Computed values

DFT-HSE06 gives MoN [P63/mmc] (+1% uniaxial strain along [0001]) a theoretical energy band gap of 0.00 eV. Experiment gives unstrained MoN (P63mc) a band gap of 0 eV (a metal, no gap).
HISS gives Mg3Hf2TiIr3Ga3 [#44] (+3.6% biaxial strain in (001), no Poisson relaxation) a theoretical energy band gap of 1.39 eV.
DFT-r2SCAN gives Ir2RhZn [#25] a theoretical energy band gap of 0.00 eV.
DFT-HSE06 gives SrAl2O4 [C2] a theoretical energy band gap of 5.91 eV. In the lab, SrAl2O4 (P21) shows a band gap of 6.5 eV.
HISS predicts that ordered Fe3Al0.5Ga0.5Si2 [#139] has a theoretical energy band gap of 0.00 eV.
DFT-HSE06 predicts that c-BP (applied [001]–[110] shear of +4.5%) has a theoretical energy band gap of 1.71 eV. Measurements on unstrained BP (F-43m) find a band gap of 2.0 eV (298 K).
r2SCAN+SOC predicts that Ti4RuAg [P4/mmm] has a theoretical energy band gap of 0.00 eV.
DFT-r2SCAN gives ZrMo2B2 [#139] (lattice fixed to that of ZrV2B2) a theoretical energy band gap of 0.00 eV.
DFT-HSE06 gives ScZrBi [#129] a theoretical energy band gap of 0.00 eV.
DFT-HSE06 gives NaLa2TaO6 [#14] a theoretical energy band gap of 5.74 eV.
DFT-HSE06 predicts that ordered Sn0.125Si0.875 [#38] (+2.25% [001] uniaxial strain, lateral dimensions fixed) has a theoretical energy band gap of 0.69 eV.
HISS+SOC gives ScAu2Sn [#123] a theoretical energy band gap of 0.00 eV.
r2SCAN0 predicts that MgAgGaS3 [#8] has a theoretical energy band gap of 3.05 eV.
DFT-r2SCAN predicts that Sr2Li2HfSe5 [C2/m] (-1.5% biaxial strain in the (001) plane) has a theoretical energy band gap of 1.01 eV.
mBJ gives ZnS [#156] a theoretical energy band gap of 3.69 eV. Experiment gives ZnS (zincblende, F-43m) a band gap of 3.54 eV (300 K, direct).
DFT-r2SCAN predicts that Rb3BAs2 [#15] (applied [001]–[010] shear of +5.4%) has a theoretical energy band gap of 1.80 eV.
evGW0@r2SCAN predicts that CuGaSeTe [#24] has a theoretical energy band gap of 0.99 eV. In experiments on CuGaSeTe (I-42d), the band gap is 1.5 eV (film, optical transmittance and reflectance).
DFT-PBEsol gives Ga2AlB3N2P4 [#8] (remark: doubtful: the gap is so narrow that the bands may be crossed or inverted) a theoretical energy band gap of 0.07 eV.
BEEF-vdW gives TaNbV3Al [R3m] a theoretical energy band gap of 0.00 eV.
HSE06+D3(BJ) predicts that Hf2TiS4Se2 [#156] has a theoretical energy band gap of 0.73 eV.
rev-vdW-DF2 predicts that FePtP [#129] has a theoretical energy band gap of 0.00 eV.
AM05 predicts that IrNiCu [#107] (lattice fixed to that of CoNiCu) has a theoretical energy band gap of 0.00 eV.
HSE06+D3(BJ) predicts that ordered In0.5Ga0.5S0.25Se0.75 [#6] (biaxially strained by -2% in the (001) plane) has a theoretical energy band gap of 1.77 eV.
DFT-HSE06 predicts that TiAgGa2 [#123] (lattice fixed to that of ZrAgGa2) has a theoretical energy band gap of 0.00 eV.